{"formula": "ordered MgSn₀.₅Ge₀.₅P₂", "sg": "No. 82", "case": "(211) surface", "xc": "r2SCAN", "surface energy γ [J/m^2]": 0.9}
{"formula": "Mn(BF4)F", "sg": "C2/c", "xc": "r²SCAN+U", "heat of formation [eV per atom]": -3.0}
{"formula": "Mn₄AsTe₂", "sg": "No. 139", "case": "double counting: fixed, bands: r2scan, kelvin: 600", "xc": "r²SCAN+DMFT at 600 K with no U on the anions and a fixed double counting, paramagnetic, with an assumed rate for phonons", "paramagnetic-state electrical resistivity at 600 K from dynamical mean-field theory [uOhm cm]": 934, "Seebeck coefficient S of the paramagnetic phase at T = 600 K from DMFT [uV/K]": -29}
{"formula": "Ba₆Y₂Al₄O₁₅", "sg": "No. 13", "xc": "HSE06, with r²SCAN's spin-orbit correction", "calculated absorber energy bandgap (Eg) in the photodiode [eV]": 5.55}
{"formula": "Ac3C4", "sg": "Cmmm", "xc": "r2SCAN", "crystal density [g/cm3]": 8.52, "E_hull (compound itself excluded from the hull) [meV atom⁻¹]": 227, "atomization energy per atom [eV per atom]": 5.86, "Fermi-level density of states [per eV per atom]": 0.38}
{"formula": "karrooite (MgTi2O5)", "sg": "Cmcm", "xc": "r2SCAN", "remark": "without LO-TO splitting", "maximum zone-center phonon frequency (no LO-TO splitting) [cm-1]": 790, "expt.": "highest zone-centre phonon = 784 cm⁻¹ (at room temperature, by Raman spectroscopy, on a powder)"}
{"formula": "Heusler Co₂ZrSn", "sg": "No. 225", "xc": "r2SCAN", "maximum local magnetic moment [Bohr magnetons]": 1.25, "spontaneous magnetization [T]": 0.38, "magnitude of the spin polarization at the Fermi level [%]": 100, "energy change from FM to the most stable non-FM ordering [meV per magnetic atom]": 119, "expt.": "saturation moment per atom = 0.41 μB"}
{"formula": "HfTi₅O₆", "sg": "No. 174", "xc": "r²SCAN+U", "maximum local magnetic moment [Bohr magnetons]": 0.70, "spontaneous magnetization [T]": 0.01, "magnitude of the spin polarization at the Fermi level [%]": 14, "energy change from FM to the most stable non-FM ordering [meV per magnetic atom]": -34}
{"formula": "SrBi₂Ta₂O₉ (SBT)", "sg": "No. 139", "xc": "r2SCAN", "net spin moment [μB/atom]": 0.0}
{"formula": "V₂WO₆", "sg": "No. 150", "case": "double counting: following, bands: r2scan, kelvin: 600, wavelength: 633", "xc": "r²SCAN+DMFT at 600 K with no U on the anions, paramagnetic, at long wavelengths", "long-wavelength index of refraction from dynamical mean-field theory": 3.14}
{"formula": "PbGa2Te4", "sg": "I422", "xc": "r²SCAN+rVV10", "cell volume per atom [A^3/atom]": 32}
{"formula": "MgGa₂Te₄", "sg": "No. 82", "xc": "r²SCAN+rVV10", "shear modulus [GPa]": 17, "tensile modulus [GPa]": 44}
{"formula": "PtS₂ (platinum(IV) sulfide)", "sg": "No. 227", "case": "temperature: 300", "xc": "Boltzmann equation in r²SCAN", "Tr(κL)/3 (r2SCAN, T = 300 K) [W/(m·K)]": 41.5, "κ_lat along the lowest-conductivity axis (T = 300 K, BTE, r²SCAN) [W/(m·K)]": 41.51, "highest-to-lowest directional ratio of lattice thermal conductivity κl at 300 K obtained by solving the BTE with r2SCAN force constants": 1.00, "mean fractional phonon linewidth at T = 300 K from r²SCAN Boltzmann transport calculations [%]": 0.23, "fraction of the phonon thermal conductivity carried by interband tunneling at 300 K (r2SCAN BTE) [%]": 0.84, "expt.": "PtS2 (P-3m1): thermal conductivity = 85.6 W/(m K) (film, 4 nm, in the basal plane, 295 K, optothermal Raman)"}
{"formula": "HgNiO2", "sg": "R-3m", "case": "temperature: 300, grain: 50", "xc": "Boltzmann equation in r²SCAN+U", "remark": "without scattering by spins", "average lattice thermal conductivity at 300 K from the Boltzmann transport equation with r2SCAN+U [W/(m·K)]": 21.39, "lattice thermal conductivity along the least conductive direction at 300 K (BTE, r2SCAN+U) [W/(m·K)]": 17.26, "lattice thermal conductivity anisotropy κ_max/κ_min at 300 K (r2SCAN+U, BTE)": 1.72, "orientationally averaged lattice contribution to the thermal conductivity for a crystallite size of 50 nm at 300 K (DFT+U, r2SCAN functional) [W/(m·K)]": 10.1}
{"formula": "CrFe₃Si₄", "sg": "No. 229", "xc": "r2SCAN", "maximum local magnetic moment [Bohr magnetons]": 1.00, "spontaneous magnetization [T]": 0.19, "magnitude of the spin polarization at the Fermi level [%]": 64, "energy change from FM to the most stable non-FM ordering [meV per magnetic atom]": 18}
{"formula": "NiPdRh₂O₆", "sg": "No. 146", "xc": "r²SCAN+U", "shear modulus [GPa]": 99, "tensile modulus [GPa]": 259}
{"formula": "ScInMoO₆", "sg": "No. 60", "xc": "r²SCANh", "heat of formation [eV per atom]": -2.5}
{"formula": "InGeSe₃", "sg": "No. 148", "case": "carriers: electrons", "xc": "HSE06 with spin-orbit coupling where it matters, at 300 K", "conduction-band DOS effective mass from HSE06 [m_0]": 0.15}
{"formula": "Cs₂Tl₂PdSn₂Te₉", "sg": "No. 69", "xc": "r²SCAN+rVV10", "shear modulus [GPa]": 14, "tensile modulus [GPa]": 34}
{"formula": "La2W3O12", "sg": "P-421m", "case": "gap: HSE06, wavelength: 589, thickness: 500", "xc": "an independent-particle absorption spectrum (r²SCAN, shifted to HSE06's gap)", "calculated energy of the absorption threshold above the fundamental gap [eV]": 0.20, "index of refraction n for 589 nm light": 1.82, "birefringence Δn at 589 nm": 0.024}
{"formula": "TlBaLaSi3O9", "sg": "P-1", "case": "(010) surface", "xc": "r2SCAN", "surface energy γ [J/m^2]": 0.3}
{"formula": "KSbO(OH)₄", "sg": "No. 83", "xc": "HSE06", "calculated direct band gap [eV]": 4.70}
{"formula": "PrPa2Ni3", "sg": "Cmcm", "xc": "r2SCAN", "shear modulus [GPa]": 20, "tensile modulus [GPa]": 56}
{"formula": "Ca₂FeNiH₆", "sg": "No. 225", "xc": "r2SCAN", "heat of formation [eV per atom]": -0.4}